Simulation summary

Mo1 Re1 S2 Te2 (No. 156), +1.6% strain applied along the [0001] axis
functional: LDA
density of states within about 0.2 eV of the Fermi level: 0.431 states/eV per atom

Al4P3As (Amm2), +2% biaxial strain in the (001) plane, other dimensions held
functional: GFN1-xTB (tight binding)
energy relative to the unstrained cell: 7.702 meV/atom
mean in-plane stress, positive in tension: 2.656 GPa

Cd1 O2 Sn1 (No. 36)
functional: rev-vdW-DF2
density: 7.132 g/cm³
mean distance to the nearest neighbour: 2.143 Å
lattice constant a: 4.572 Å
lattice constant b: 4.993 Å
lattice constant c: 10.73 Å
mean distance from the Cd site to its 2 nearest neighbours: 2.341 Å

Cd4Hg2SeTe5 (P3m1)
functional: MACE-MPA-0 (machine-learned potential)
volume: 36 Å³ per atom

H2 Ti1 (No. 136)
functional: PBEsol
volume: 8 Å³ per atom
experiment: H2 Ti1 (Fm-3m): volume = 7.42 Å³/atom (diffraction)

K2PdCl4 (P4/mmm)
functional: LDA
remark: without LO-TO splitting
highest zone-center phonon frequency: 346 cm⁻¹
experiment: highest zone-centre phonon = 336 cm⁻¹ (vibrational spectroscopy)

Mo1 Se2, 2D sheet, in the unit cell of MoS2
functional: PBE0@PBE
calculated smallest direct gap: 3.289 eV

As2 In7 P5 (No. 44), Imm2 site ordering, fraction of unlike pairs = 48%
functional: SCAN
remark: doubtful: it includes the strain energy of another functional's geometry
formation energy: -0.3 eV per atom

In2 O6 Pb1 Zr1 (No. 155)
functional: HSE06@PBE
calculated band gap: 3.3 eV

half-Heusler ErNiSb
functional: PET-OMat-S (machine-learned potential)
volume: 21 Å³ per atom
experiment: volume = 20.55 Å³/atom (diffraction)

rock-salt CdS (Fm-3m)
functional: LDA
volume: 19 Å³ per atom
experiment: CdS (F-43m): volume = 24.81 Å³/atom (diffraction)

Ga3AlAs4 (Cm)
functional: r2SCAN+D3(BJ)
remark: doubtful: it includes the strain energy of another functional's geometry
formation energy: -0.5 eV per atom

Al1 As3 Ga2 (No. 119)
functional: LDA
lowest optical phonon at the zone centre (negative if imaginary): 72.85 cm⁻¹

TiSiO4 (R-3m)
functional: PBE
calculated band gap: 3.2 eV

B7 P8 Sc1 (No. 187)
functional: PBE+D3(BJ)
density: 2.418 g/cm³
mean distance to the nearest neighbour: 1.905 Å
lattice constant a: 6.703 Å
lattice constant c: 6.503 Å
mean distance from the Sc site to its 3 nearest neighbours: 2.229 Å

Br1 Ta2 (No. 12)
functional: PW91
formation energy: 0.1 eV per atom